Simulation summary

Within r2SCAN+SOC, tetragonal Au3ZnY2Mg2 (space group I4mm, No. 107) is found to have an atomic volume of 20 Å3/atom.
Within PET-OMAD-S (machine-learned potential), cubic SnPtZr (space group F-43m, No. 216) (uniaxial strain ε = -1.5% along [001]) is found to have an atomic volume of 21 Å3/atom.
Within rMS-RPBEl, NbN (space group Pm-3m) is found to have an atomic volume of 13 Å3/atom. Measurements on NbN (Fm-3m) find a volume of 10.57 Å³/atom (diffraction).
Within LDA, wurtzite GaP (space group P63mc) is found to have an atomic volume of 20 Å3/atom. Measurements on GaP (F-43m) find a volume of 20.24 Å³/atom (diffraction).
Within r²SCAN, monoclinic NbYSe4 (space group C2/c, No. 15) is found to have an atomic volume of 25 Å3/atom.
trigonal Zn3Cd2MgSe6 (space group P3m1, No. 156) was studied in PBEsol, where its atomic volume equals 25 Å3/atom.
Within MACE-MPA-0 (machine-learned potential), tetragonal Hg4ZnS4Te (space group I-4, No. 82) is found to have an atomic volume of 27 Å3/atom.
rhombohedral In2RaBr6 (space group R3, No. 146) was studied in HSE06+D3(BJ), where its atomic volume equals 38 Å3/atom.
Within MACE-MPA-0+D3(BJ) (machine-learned potential), triclinic NiK4P2S8 (space group P-1, No. 2) is found to have an atomic volume of 25 Å3/atom.
Within r²SCAN, tetragonal SnZn2SiN4 (space group I-4, No. 82) (ε_biax = +2% in the (001) plane) is found to have an atomic volume of 12 Å3/atom.
orthorhombic zinc metavanadate (ZnV2O6) (space group Amm2, No. 38) (ε_biax = +1% in the (001) plane) was studied in WC, where its atomic volume equals 15 Å3/atom. Experiment gives unstrained ZnV2O6 (C2) a volume of 11.07 Å³/atom (diffraction).
Within LDA, orthorhombic Ca2BaO3 (space group Immm, No. 71) is found to have an atomic volume of 16 Å3/atom.
Within r²SCAN, orthorhombic Cd3Mg2S4Se (space group Imm2, No. 44) is found to have an atomic volume of 25 Å3/atom.
Within PET-OMat-S (machine-learned potential), orthorhombic SnGeSi4 (space group Imm2, No. 44) (at 0.5 GPa) is found to have an atomic volume of 23 Å3/atom.
Within PBEsol, cubic W7Ge (space group Pm-3, No. 200) is found to have an atomic volume of 16 Å3/atom.
trigonal Hg2Ag2LaMg (space group P-3m1, No. 164) was studied in HSE06, where its atomic volume equals 23 Å3/atom.
Within r2SCAN+D3(BJ), orthorhombic nitrogen (N) (space group Immm, No. 71) (at 3 GPa) is found to have an atomic volume of 15 Å3/atom.
orthorhombic PtZn2O4 (space group Cmmm, No. 65) was studied in r²SCAN, where its atomic volume equals 11 Å3/atom.
tetragonal CaCu2GeTe4 (space group I-42m, No. 121) (ε_biax = -2.4% in the (100) plane) was studied in GAM, where its atomic volume equals 32 Å3/atom.
Within HSE06, tetragonal AlSc2N3 (space group I4/mmm, No. 139) (uniaxial strain ε = +0.75% along [001]) is found to have an atomic volume of 11 Å3/atom.
Within r²SCAN, tetragonal MgLaBa10 (space group I4/mmm, No. 139) is found to have an atomic volume of 58 Å3/atom.
rocksalt scandium monosulfide (space group Fm-3m, No. 225) (uniaxial strain ε = +2.4% along [110]) was studied in r2SCAN-L, where its atomic volume equals 18 Å3/atom. In experiments on unstrained ScS (Fm-3m), the volume is 17.23 Å³/atom (diffraction).
Within SevenNet-0 (machine-learned potential), CrB-type niobium monoboride is found to have an atomic volume of 12 Å3/atom. Measurements on it find a volume of 11.39 Å³/atom (diffraction).
Within SevenNet-0 (machine-learned potential), tetragonal RuCaO4 (space group I41/a, No. 88) is found to have an atomic volume of 13 Å3/atom.